Computed values

## ZnCoO(PO4) (C2/c, No. 15)
r²SCAN+U results
density: 4.50 g/cm3
decomposition energy (negative if stable): 58 meV atom⁻¹

## lanthanum arsenate (LaAsO4) (I41/amd, No. 141)
DFT-r2SCAN results
bulk modulus: 117 GPa

## LaLuO3 (R3c)
DFT-r2SCAN results
static dielectric constant ε0: 21
experiment: LaLuO3 (perovskite, Pnma): static permittivity = 22 (single crystal)

## CrNbN (P4/nmm), no spin
DFT-r2SCAN results
volume per atom: 11 A^3/atom
experiment: CrNbN (P4/nmm): volume = 11.36 Å³/atom (diffraction)

## Rb2NaCuCl4 (Fddd)
DFT-PBE results
formation energy from the elements: -1.5 eV/atom

## Cs2LiVF6 (P-3m1, No. 164)
r²SCAN+U results
formation energy from the elements: -3.2 eV/atom

## L12 ScPd3 (Pm-3m, No. 221)
DFT-r2SCAN results
formation energy from the elements: -0.9 eV/atom

## Sr2Co2GaC (Immm, No. 71)
DFT-r2SCAN results
net magnetization: 0.0 Bohr magnetons per atom